trigonal ordered HgSe0.75Te0.25 [P3m1, #156] by SevenNet-l3i5 (machine-learned potential) → Voigt–Reuss–Hill shear modulus 10.65 GPa, VRH Young's modulus 29.27 GPa, elastic stiffness constant C11 53.55 GPa, elastic stiffness constant C12 35.08 GPa, elastic stiffness constant C13 27.43 GPa, elastic stiffness constant C33 62.54 GPa
orthorhombic KScSn2O6 [Amm2, #38] by MACE-MPA-0+D3(BJ) (machine-learned potential) → B_0 126 GPa
orthorhombic SnSi5 [Cmc2_1, #36] by SevenNet-l3i5 (machine-learned potential) → E_form 0.24 eV/atom
hexagonal HfMn2 [P6_3/mmc, #194], ε_biax = -2% in the (11-20) plane by DFT (LDA) → V/N 12.9 Å^3/atom; vs observed: unstrained HfMn2 (P63/mmc): volume 14.79 Å³/atom (diffraction)
orthorhombic CdSb [Pbca, #61], ε_biax = +0.5% in the (001) plane by PET-OMAD-S (machine-learned potential) → ΔE vs. the undeformed cell 0.362 meV atom⁻¹, half-trace of the in-plane stress tensor (compression negative) 0.401 GPa
wurtzite InSb, ε_biax = +1% in the (0001) plane by PET-OMAD-S (machine-learned potential) → lowest zone-centre optic mode frequency (negative when imaginary) 34.02 cm-1
CaGa5 [F-43m] by DFT (LDA) → DOS(E_F) 0.593 states/eV per atom
NaCl-type ScP by DFT-PBEsol (remark: without LO-TO splitting) → highest phonon wavenumber at q = 0 (without LO–TO splitting) 323 cm-1
4H-Ag by DFT-PBE → electronic DOS in a window of about ±0.2 eV centered on the Fermi energy 0.273 states/eV per atom, mean Fermi velocity ⟨v_F⟩ 13.56 10⁵ m/s
monoclinic Pb2ScTaS6 [C2/m, #12] by DFT-PBE → V/N 23.2 Å^3/atom
willemite-II Si3N4 by DFT-PBEsol → ε_s 9.5; vs observed: Si3N4 (phase not stated): static permittivity 7 (298 K)
monoclinic HfSnO4 [P2_1/m, #11], P21/m chemical order, 60% hetero-pairs by DFT (LDA) → calculated bandgap 2.96 eV
rhombohedral ordered BiSbSe1.5Te1.5 [R3m, #160], uniaxial strain ε = +1% along [1-100] by PBE+D3 (remark: doubtful: the gap is so narrow that the bands may be inverted) → electron effective mass 0.10 mₑ
monoclinic CdPbO2 [P2_1/m, #11], in the CdSnO2 lattice by HSE06@PBE → calculated bandgap 1.80 eV
rock salt NaCl [Fm-3m, #225] by DFT-PBE → calculated E_g (direct) 5.191 eV; vs observed: band gap 8.5 eV (NaCl type)
Pt2SSe3, sheet, -2% biaxial strain in its plane by DFT-PBE → calculated E_g (direct) 1.562 eV
hawleyite (CdS) by DFT-PBEsol → a-axis lattice constant 5.817 angstrom, mass per unit volume 4.875 g/cc, mean nearest-neighbor separation 2.519 angstrom; vs observed: a = 5.818 Å (β (cubic)), density 4.82 g/cm³ (cubic)
rhombohedral NiFe [R-3m, #166] by DFT-PBE → V/N 11.3 Å^3/atom; vs observed: NiFe (P4/mmm): volume 11.49 Å³/atom (diffraction)
IrRh2 [P-3m1] by DFT-r2SCAN → electronic DOS in a window of about ±0.2 eV centered on the Fermi energy 1.175 states/eV per atom
orthorhombic MnCoSi [Pnma, #62] by DFT-r2SCAN → V/N 12.0 Å^3/atom; vs observed: volume 12.27 Å³/atom (diffraction)
cubic Ta3Ge [Pm-3n, #223], in the V3Ge lattice by DFT-PBE → electronic DOS in a window of about ±0.2 eV centered on the Fermi energy 0.909 states/eV per atom
Cd5Ga3 [Pmmm], +3% biaxial strain in the (010) plane by DFT-PBEsol → a-axis lattice constant 3.070 angstrom, lattice parameter b 4.026 angstrom, unit cell dimension c 13.38 angstrom, mass per unit volume 7.746 g/cc, mean nearest-neighbor separation 3.017 angstrom, d_min(Ga–first shell) 2.998 angstrom
rock salt BiSe by DFT-PBEsol → V/N 28.8 Å^3/atom; vs observed: volume 26.87 Å³/atom (diffraction)
rhombohedral AuAlAsI [R3m, #160] by DFT-PBE → mass per unit volume 6.177 g/cc, mean nearest-neighbor separation 2.514 angstrom, a-axis lattice constant 4.184 angstrom, unit cell dimension c 22.65 angstrom, average distance from the I site to its first coordination shell 2.705 angstrom
ZrTi3O8 [C222], +3.6% shear strain between [100] and [010] by GFN1-xTB (tight binding) (remark: doubtful: the cells may differ in a second way, such as a distortion that only some of them made, so their differences needn't come from the stated change) → electron effective mass 1.62 mₑ
rhombohedral AlCu [R-3m, #166], ε_biax = +1% in the (10-10) plane by DFT-PBE (remark: doubtful) → mean Fermi velocity ⟨v_F⟩ 7.680 10⁵ m/s
orthorhombic Ca2GaGe [Amm2, #38] by DFT-PBEsol → V/N 24.7 Å^3/atom
hexagonal Li6CSe [P-6m2, #187] by MACE-MPA-0 (machine-learned potential) (remark: without LO-TO splitting) → highest phonon wavenumber at q = 0 (without LO–TO splitting) 524 cm-1
trigonal NbSi3C2Ge2 [P3m1, #156] by DFT-PBEsol (remark: doubtful: the result may have an error that comes from the set-up or the analysis) → d_max from Si to its first coordination shell 2.636 angstrom
Sc2InGaO6 [Cm] by DFT-HSE06 → calculated bandgap 4.51 eV
Ga4PAs2Sb [Pm], -1.5% biaxial strain in the (100) plane, other dimensions held by DFT-PBEsol → mean nearest-neighbor separation 2.411 angstrom, d_min(P–first shell) 2.339 angstrom, d_max from P to its first coordination shell 2.421 angstrom
trigonal ScGe2SbTe5 [P3m1, #156] by DFT (LDA) (remark: doubtful: the gap is so narrow that the bands may be inverted) → electron effective mass 0.43 mₑ